Calculated properties

hcp Ir (P63/mmc) | PBE | DOS near EF (about ±0.2 eV) 1.243 states/eV per atom | shear modulus (VRH average) 145.0 GPa | E_VRH 381.8 GPa | energy relative to fcc 68.82 meV/atom [measured: Ir (Fm-3m): Young's modulus = 517 GPa; Ir (fcc, Fm-3m): shear modulus = 209 GPa]
hexagonal AlB2 (aluminum boride) (P6/mmm, hexagonal) | r2SCAN | DOS near EF (about ±0.2 eV) 0.117 states/eV per atom
TaVN2 (Pmm2) | vdW-DF-cx | DOS near EF (about ±0.2 eV) 0.093 states/eV per atom
Hf4Ta3 (Imm2), at 12 GPa | LDA | DOS near EF (about ±0.2 eV) 1.175 states/eV per atom
goethite (HFeO2), (010)-plane biaxial strain: +1% | PBEsol+U | hole effective mass (harmonic mean over directions) 1.381 m₀ | largest atomic spin magnetic moment 4.167 Bohr magnetons [measured: HFeO2 (Pnma): ordered moment = 3.64 μB (for Fe, at 65 K, by neutron diffraction, on a powder)]
monoclinic In3GaTeSe3 (Pm, monoclinic), (001)-plane biaxial strain: -2.25% | LDA | calculated band gap 0.5 eV
CdI2 (cadmium iodide), nanosheet | LDA | calculated band gap 2.3 eV
K2PtC2 (P-3m1), +2% biaxial strain in the (0001) plane | PBE (remark: doubtful) | hole effective mass (harmonic mean over directions) 0.494 m₀
orthorhombic Sr3SO6 (Cmcm, orthorhombic), at a pressure of 2 GPa | PBE | electron effective mass 0.54 m₀
defect chalcopyrite ZnIn2Se4, (001)-plane biaxial strain: -2% | PET-OMAD-S (machine-learned potential) | lowest optical phonon frequency at Γ (imaginary shown as negative) 63.63 1/cm
rhombohedral PbSnBr4 (lead tin bromide) (R-3m, rhombohedral) | rev-vdW-DF2 (remark: doubtful) | hole effective mass (harmonic mean over directions) 2.934 m₀
MoRuSi (F-43m) | PBEsol | lowest optical phonon frequency at Γ (imaginary shown as negative) 230.9 1/cm